Calculated properties

We ran HSE on Br$_{3}$CdCl$_{3}$RbSb (space group P1, no. 1) (under uniaxial strain of +0.8% in the [100] direction) and found that its calculated E$_{gap}$ is 3.95 eV. We ran DSH on IrLiTe$_{2}$ (space group P6$_{3}$/mmc, no. 194) and found that its calculated E$_{gap}$ is 0.84 eV. When GeYZn$_{2}$ (space group P4/mmm, no. 123) (+2.4% biaxial strain in (001), no Poisson relaxation) is calculated with HSE, the calculated E$_{gap}$ is 0.00 eV. When F$_{3}$HSi (space group Cmc2$_{1}$, no. 36) is calculated with HSE06+D3, the calculated E$_{gap}$ is 10.13 eV. When Y2O2ClBr (space group P4mm) (on the lattice of La2O2ClBr) is calculated with LDA, the calculated E$_{gap}$ is 4.14 eV. When β1-Ni$_{3}$Si (+2.25% shear deformation between [110] and [001]) is calculated with WC, the calculated E$_{gap}$ is 0.00 eV. Experimentally, unstrained Ni3Si (Pm-3m) has a band gap of 0 eV (metallic, no gap). We ran WC on ZrVLi (space group P4/nmm) (at 2.5 GPa) and found that its calculated E$_{gap}$ is 0.00 eV. We ran HSE on HfNiCuSi2 (space group I-4m2) and found that its calculated E$_{gap}$ is 0.00 eV. When D019 Fe$_{3}$Ga (+1.6% biaxial strain in (10$\bar{1}$0), no Poisson relaxation) is calculated with PBEsol+DMFT, the calculated E$_{gap}$ is 0.00 eV. When Ga$_{2}$NiS$_{4}$ (space group C2/m, no. 12) (under uniaxial strain of -1.5% in the [010] direction) is calculated with HSE, the calculated E$_{gap}$ is 1.80 eV. Measurements on unstrained Ga2NiS4 (P-3m1) find a band gap of 1.6 eV (0 K, indirect absorption edge against temperature). We ran LDA on Ag$_{4}$BrCl$_{3}$ (space group I$\bar{4}$2m, no. 121) (under uniaxial strain of +1.5% in the [001] direction) and found that its calculated E$_{gap}$ is 0.89 eV. When BrLi$_{10}$N$_{3}$ (space group P$\bar{6}$m2, no. 187) is calculated with HSE, the calculated E$_{gap}$ is 2.53 eV. We ran GLLB-SC on SiBr2Cl (space group C2/m) (at 2 GPa) and found that its calculated E$_{gap}$ is 6.66 eV. When K$_{2}$Na$_{2}$O$_{4}$Sn (space group C2/m, no. 12) is calculated with r²SCAN50, the calculated E$_{gap}$ is 5.73 eV. We ran B3PW91 on BrI$_{2}$La (space group Cmcm, no. 63) ((010) in-plane biaxial strain of +1.5%) and found that its calculated E$_{gap}$ is 3.83 eV. When AlCsH$_{6}$NaRb (space group F$\bar{4}$3m, no. 216) ((001) in-plane biaxial strain of -0.5%) is calculated with HISS, the calculated E$_{gap}$ is 3.79 eV. We ran WC on HfMgN$_{2}$ (space group R$\bar{3}$m, no. 166) (keeping the MgTiN$_{2}$ lattice) and found that its calculated E$_{gap}$ is 0.62 eV. When BePbSb2 (space group I-42d) (+2% biaxial strain in the (100) plane, other dimensions held) is calculated with HSE, the calculated E$_{gap}$ is 0.00 eV. When CaC2N2SeS (space group P-1) is calculated with HSE, the calculated E$_{gap}$ is 4.13 eV. When Au2NiGa (space group P4/mmm) is calculated with LDA, the calculated E$_{gap}$ is 0.00 eV. We ran HSE on GaH$_{6}$Rb$_{3}$ (space group Fm$\bar{3}$m, no. 225) and found that its calculated E$_{gap}$ is 2.55 eV. When MoO$_{4}$S$_{4}$W$_{3}$ (space group Pm, no. 6) (under uniaxial strain of -1% in the [100] direction) is calculated with HISS, the calculated E$_{gap}$ is 1.44 eV. We ran RS-DDH on CuAgS2C2O6F6 (space group R3) and found that its calculated E$_{gap}$ is 6.11 eV. We ran HSE on AsKNaRb (space group P6$_{3}$mc, no. 186) and found that its calculated E$_{gap}$ is 0.65 eV. We ran DD-RSH-CAM on MgAg2GeS4 (space group I-4) (on the lattice of MgAg2SnS4) and found that its calculated E$_{gap}$ is 2.73 eV. We ran GW (G₀W₀@HSE06) on Cs2AgRhH6 (space group P-3m1) and found that its calculated E$_{gap}$ is 4.84 eV. We ran LDA on CdGe$_{2}$O$_{6}$Sn (space group R3, no. 146) (remark: doubtful: it relaxed to a cell whose proportions differ from the given one's by over 8%) and found that its calculated E$_{gap}$ is 1.63 eV. When C$_{3}$Si$_{5}$ (space group R3m, no. 160) (under uniaxial strain of +2% in the [0001] direction, other dimensions fixed) is calculated with GGA-PBEsol, the calculated E$_{gap}$ is 0.00 eV. When ClIO$_{2}$Tl$_{2}$ (space group Pmm2, no. 25) (+3.6% biaxial strain in (001), no Poisson relaxation) is calculated with rVV10, the calculated E$_{gap}$ is 0.00 eV. We ran HSE on BaCaMgAu2 (space group I-4m2) and found that its calculated E$_{gap}$ is 0.00 eV. When TlCdFBr2 (space group P21/m) (-1% biaxial strain in the (001) plane) is calculated with HSE, the calculated E$_{gap}$ is 4.25 eV. When MoS$_{3}$Se$_{5}$W$_{3}$ (space group P3m1, no. 156) is calculated with GFN1-xTB (tight binding) (remark: doubtful: it relaxed to a cell whose proportions differ from the given one's by over 8%), the calculated E$_{gap}$ is 0.90 eV.